DFT results

Calculations on the Mo1 N2 Zn1 (0001) surface (space group P6_3mc, #186) with r²SCAN+rVV10 yield a γ_surf of 2.5 J/m².
With DFT-r2SCAN, we obtain for the Ag1 B3 Hf1 Mg1 (0001) surface (space group P-3m1, #164) a workfunction of 3.9 eV.
Calculations on As3 Ga3 Si2 (space group R3m, #160) with DFT-r2SCAN yield a formation energy per atom of -0.3 eV atom⁻¹.
Calculations on 2H-BaCoO3 with r²SCAN+U yield a cell volume per atom of 13 Å³ per atom. As measured, BaCoO3 (P-6m2) has a volume of 13.11 Å³/atom (diffraction).
With DFT-r2SCAN, we obtain for the Ag3 Ga1 In8 (001) surface (space group C2, #5) a γ_surf of 0.6 J/m².
Calculations on Na1 Nb1 O6 Sb2 (space group Pa-3, #205) with r²SCAN+U yield a cell volume per atom of 16 Å³ per atom.
Calculations on Al2 Au1 Rb1 Te4 (space group P1, #1) with DFT-r2SCAN yield a net spin moment of 0.0 μ_B/atom.
With DFT-r2SCAN, we obtain for Al2 Te3 (space group Cmc2_1, #36) a density of 4.48 g/cm³, an energy above the lowest-energy combination of other phases of 50 meV atom⁻¹ and a cohesive energy of 3.31 eV atom⁻¹. In the lab, Al2 Te3 (hexagonal, P63mc) shows a density of 4.5 g/cm³. In the lab, Al2 Te3 (phase not stated) shows a cohesive energy of 3.36 eV per atom (heats of formation).
With r²SCAN+U with the gap of HSE06, with independent particles, we obtain for Cu1 O3 V1 (space group R3c, #161) a k_film(248 nm) of 1.22 and an index of refraction of the film at 248 nm of 2.78.
Calculations on Y2BiO (space group P4/nmm) with phonons alone in r²SCAN, at 300 K yield an electronic mean free path ℓ at T = 300 K calculated with r²SCAN of 4.8 nm.
With DFT-r2SCAN, we obtain for the (12-32) surface of ScTi2Ru3 (space group P-3m1) a workfunction of 3.7 eV.
Calculations on N6 Re2 W1 Zr1 (space group Amm2, #38) (temperature: 300) with DFT-r2SCAN yield a r2SCAN BTE 4ph share of heat-carrying phonon scattering at T = 300 K of 1.6 % and a Λ50 at 300 K (phonon BTE, r2SCAN) of 131.8 nm.
Calculations on Au3 Ga1 In2 (space group Cmcm, #63) with Ziman's formula (on r²SCAN's electron-phonon coupling, with PBEsol's spin-orbit correction) yield a phonon-limited TCR at 300 K (r2SCAN, including any SOC correction) of 0.340 % per K.
With a thermal average over PBEsol's bands (fitted to HSE06's, with spin-orbit coupling), we obtain for ordered Cd0.25Zn0.75Te (space group I-42m, #121) (carriers: electrons) a HSE06 conductivity effective mass of electrons of 0.119 m_0.
With DFT-r2SCAN, we obtain for Au3 Hg1 (space group P-3m1, #164) a density of 17.67 g/cm³, an energy above the lowest-energy combination of other phases of 74 meV atom⁻¹, a cohesive energy of 2.59 eV atom⁻¹ and an electronic density of states at the Fermi level N(EF) of 0.25 per eV per atom.
Calculations on CoNi4Be8 (space group R-3m) with DFT-r2SCAN yield a density of 5.51 g/cm³, an energy above the lowest-energy combination of other phases of 32 meV atom⁻¹, a cohesive energy of 4.47 eV atom⁻¹ and an electronic density of states at the Fermi level N(EF) of 0.32 per eV per atom.